Calculated properties

We ran GFN1-xTB (tight binding) on C7 Si6 Sn1 (#160) and found that its computed minimum vertical band gap is 2.719 eV.
We ran DFT (LDA) on Mo2 Re1 S6 (#8) and found that its DOS within ~0.2 eV of E_F is 0.473 states/eV per atom.
We ran LAK on As1 Ga1 Ni2 (#26) and found that its DOS within ~0.2 eV of E_F is 0.337 states/eV per atom.
We ran DFT (PBEsol) on O6 Ru1 Sn1 Sr2 (#123) (remark: doubtful) and found that its DOS within ~0.2 eV of E_F is 0.397 states/eV per atom, its near-E_F spin polarization is 9.85 % and its largest on-site spin moment is 0.805 Bohr magnetons.
We ran DFT (PBEsol) on In3AlP4 (Cm) (on the lattice of Ga3AlP4) and found that its conduction-band effective mass is 0.33 m₀.
When Hf1 N6 Zr5 (#12) is calculated with DFT (PBEsol), the unit-cell parameter a is 16.71 Å, the cell parameter along the b axis is 3.212 Å, the c is 5.559 Å, the mass density is 8.480 g/cm3, the nearest-neighbor distance averaged over all atoms is 2.260 Å and the interaxial angle β in the conventional cell is 109.4 °.
When face-centered cubic wolfram is calculated with DFT (r2SCAN), the DOS within ~0.2 eV of E_F is 1.227 states/eV per atom and the average Fermi velocity is 4.857 10⁵ m/s.
When Cl1 Li1 N1 Y1 (#160) is calculated with DFT (LDA), the computed band gap E_g is 3.37 eV.
When Al2PAs (P-4m2) is calculated with revPBE, the lowest q = 0 optical phonon frequency ν_opt (minus sign if imaginary) is 122.7 1/cm.
We ran MACE-MPA-0 (machine-learned potential) on ZrTa2NbN4 (P2/m) and found that its E_form is -1.14 eV atom⁻¹.
When hexagonal germanium oxide (+0.75% uniaxial deformation along [1-100]) is calculated with DFT (PBEsol) (remark: without LO-TO splitting), the ω_max(Γ) is 903 1/cm. Measurements on unstrained GeO2 (P3121) find a highest zone-centre phonon of 960 cm⁻¹ (Raman).
When C1 Ge1 W2 (#194) is calculated with rSCAN, the computed band gap E_g is 0.00 eV.